Computed values

orthorhombic SiP (Cmc21)
functional: RPBE
remark: it relaxed far from the starting structure
theoretical E_gap: 1.88 eV
measured: band gap 1.71 eV

UB2 (P6/mmm)
functional: r2SCAN+D4
net magnetic moment μ: 0.39 Bohr magnetons per atom

rhombohedral zinc orthogermanate
functional: PBE0
lattice parameter a: 14.291 Å
c lattice constant: 9.545 Å
measured: a = 14.19, c = 9.46 Å (R-3)

caesium lithium sulphate (Pnma, no. 62)
functional: r2SCAN+D3
lattice parameter a: 8.530 Å
b: 5.426 Å
c lattice constant: 9.537 Å
measured: a = 8.82, b = 5.456, c = 9.456 Å (diffraction, on the paper's own axes)

wolfram (Im-3m, no. 229)
functional: HSE06+D3
C33: 638 GPa
C44: 183 GPa
C66: 183 GPa
measured: C44 160.8 GPa (295 K, ultrasonic interferometry)

tetragonal lanthanum oxide chloride
functional: PBE0
theoretical E_gap: 6.50 eV

red bronze KMo3O9 (C2/m)
functional: optB86b-vdW
Mo spin moment: 0.00 μB

rock-salt YSb (Fm-3m)
functional: DFT (PBEsol)
K0: 66 GPa
measured: bulk modulus 66 GPa (NaCl type)

wolframite-type magnesium molybdate (P2/c, no. 13)
functional: PBE+D3
remark: of the electrons alone, at long wavelengths
refr. index: 2.19
Δn: 0.281
measured: MgMoO4 (C2/m): refractive index 1.82 (powder, at 589 nm, least principal value, grain immersion in white light)

lutetium manganite (P63cm, no. 185)
functional: r2SCAN meta-GGA
E_form: -3.02 eV atom⁻¹

AgTe (Pnma, no. 62)
functional: AM05
mean atomic volume: 25.3 Å3/atom
measured: volume 25.74 Å³/atom (diffraction)

CsCl-type thallous chloride
functional: revTPSS
K0: 27 GPa
measured: bulk modulus 23.6 GPa (cubic, single crystal, 293 K, from single-crystal elastic constants)